tetragonal potassium azide by revPBE+D3 (remark: of the electrons alone, at long wavelengths) => refractive index n 1.57, linear birefringence 0.227 [experiment: size of the birefringence = 0.14 (at 589 nm, approximate value)]
tetragonal Na<sub>2</sub>Ti<sub>2</sub>As<sub>2</sub>O (I4/mmm) by BLYP => calculated VBM–CBM gap 0.00 eV
monoclinic FeTe<sub>2</sub>O<sub>5</sub>Br (P2<sub>1</sub>/c) by PBEsol => lattice parameter along the a axis 13.265 Å, b-axis lattice constant 6.588 Å, lattice parameter c 14.166 Å, angle β between lattice vectors a and c 107.82 deg
alpha-germanium(II) sulfide, r2SCAN+rVV10 optimized structure by LC-ωPBE => calculated E<sub>g</sub>^dir 5.97 eV [experiment: smallest direct gap = 1.7 eV (single crystal, 20 K, photoreflectance)]
tetragonal Tl<sub>2</sub>TeBr<sub>6</sub> (P4/mnc) by BLYP (remark: it relaxed far from the starting structure) => calculated VBM–CBM gap 2.27 eV [experiment: optical gap = 2.06 eV (optical)]
cubic Laves phase HfMo<sub>2</sub> by revPBE => enthalpy of formation -0.17 eV per atom [experiment: formation enthalpy = -19.2 kJ/mol, or -0.06633 eV/atom (powder, high-temperature direct synthesis calorimetry)]
Ba2B10O17 (P-1) by PBEsol (remark: it relaxed far from the starting structure) => enthalpy of formation -2.65 eV per atom
monoclinic Na<sub>2</sub>CdGe<sub>2</sub>Se<sub>6</sub> (Cc), r2SCAN+rVV10 optimized structure by r²SCAN0 => calculated E<sub>g</sub>^dir 3.35 eV
zinc aluminate spinel (Fd-3m) by revPBE+D3 (remark: of the electrons alone, at long wavelengths) => refractive index n 1.85, linear birefringence 0.000 [experiment: refractive index = 1.8 (gahnite, at 589 nm, approximate value)]
boron trisulfide-I by B3LYP (remark: it relaxed far from the starting structure) => enthalpy of formation -0.57 eV per atom [experiment: formation enthalpy = -252.3 kJ/mol (monoclinic, 298 K)]
cubic K<sub>2</sub>Cd(CN)<sub>4</sub> (potassium cadmium cyanide) (Fd-3m) by r²SCAN+rVV10 => c<sub>33</sub> 22.8 GPa, c<sub>44</sub> 1.8 GPa, c<sub>66</sub> 1.8 GPa
α-manganese(II) molybdate by r²SCAN+D3 (remark: D3 may have made this false) => average volume per atom 14.0 Å³/atom [experiment: volume = 14.23 Å³/atom (diffraction)]
t-zirconium(IV) oxide by PBE+D3 => calculated VBM–CBM gap 4.05 eV [experiment: band gap = 5.8 eV (tetragonal)]
cubic GdIn<sub>3</sub> (Pm-3m) by HSE06+D3 => average volume per atom 23.4 Å³/atom
Ca3Cr2Si3O12 (Ia-3d) by r²SCAN0 => average volume per atom 10.7 Å³/atom [experiment: volume = 10.79 Å³/atom (diffraction)]
hexagonal LuCo<sub>3</sub>B<sub>2</sub> (P6/mmm) by HSE06 => total magnetic moment per atom 0.18 μB/atom
TiCoSn (F-43m) by vdW-DF2 => total magnetic moment per atom 0.28 μB/atom [experiment: saturation moment per atom = 0.119 μB (C1_b half-Heusler)]
orthorhombic EuGa<sub>2</sub>Se<sub>4</sub> (Fddd) by HSEsol => calculated VBM–CBM gap 2.07 eV
tetragonal sodium tetrahydridoborate (P4<sub>2</sub>/nmc) by r²SCAN0 => lattice parameter along the a axis 4.287 Å, lattice parameter c 5.782 Å [experiment: a = 4.332, c = 5.869 Å (10 K, neutron powder diffraction)]
tetragonal pentamolybdenum trisilicide (I4/mcm) by revTPSS => average volume per atom 14.1 Å³/atom [experiment: volume = 14.17 Å³/atom (diffraction)]
cubic aluminium nitride (F-43m) by BLYP => lattice parameter along the a axis 4.425 Å [experiment: a = 4.38 Å (zincblende)]
spinel CuV<sub>2</sub>S<sub>4</sub> by rVV10 => enthalpy of formation -0.82 eV per atom
strontiofluorite (strontium difluoride) by HSE06 => static dielectric constant ε<sub>0</sub> 7.2 [experiment: static permittivity = 6.45 (single crystal, 300 K, at 8.5 GHz)]
orthorhombic SrMgSnSe<sub>4</sub> (Fdd2) by BEEF-vdW => enthalpy of formation -1.13 eV per atom